{"formula": "NbMo3S8", "sg": "Imm2", "case": "point defect N_S (site 4 of 4), 6.25% N-doped", "xc": "PBE+D3(BJ)", "lattice parameter a [Å]": 3.178, "b-axis lattice constant [Å]": 23.94, "cell parameter along the c axis [Å]": 5.511, "mean dopant-site bond length (CN = 3) [Å]": 1.997, "lattice volume change on a per-atom basis [%]": -0.418}
{"formula": "Bi4Sb2Te9", "sg": "P-1", "case": "point defect Sn_Sb, on 1 of 4 sublattice sites", "xc": "r²SCAN+rVV10", "substitutional energy [eV]": -0.11}
{"formula": "A-type Y2O3", "sg": "P-3m1", "case": "(11-20) surface plane, thickness t = 9.2 Å", "xc": "r²SCAN+D3(BJ)-ATM", "ionization energy [eV]": 4.34}
{"formula": "MnFePtCo", "sg": "P4mm", "case": "(110) surface plane, thickness t = 6.0 Å", "xc": "DFT (PBEsol)", "net spin moment [Bohr magnetons per atom]": 2.19}
{"formula": "Mg2AgCuAs2", "sg": "P-4m2", "case": "(001) surface, 19.9 Å film", "xc": "vdW-DF2", "work function [eV]": 3.40}
{"formula": "ordered In0.5Ga0.5N", "sg": "Cm", "case": "(010) surface plane, thickness t = 8.4 Å", "xc": "PBE0@PBE", "calculated bandgap energy [eV]": 2.41, "experiment": "In0.5Ga0.5N (alloy, wurtzite, P63mc): band gap = 1.75 eV (film, 295 K, optical absorption)"}
{"formula": "tausonite (SrTiO3)", "xc": "HSE06 hybrid DFT", "calculated bandgap energy [eV]": 3.25, "experiment": "band gap = 3.2 eV (bulk)"}
{"formula": "ordered Mg0.5Zn0.5O", "sg": "R3m", "case": "(11-20) surface plane, thickness t = 6.5 Å", "xc": "HSE03", "E_vac − E_CBM [eV]": 3.15}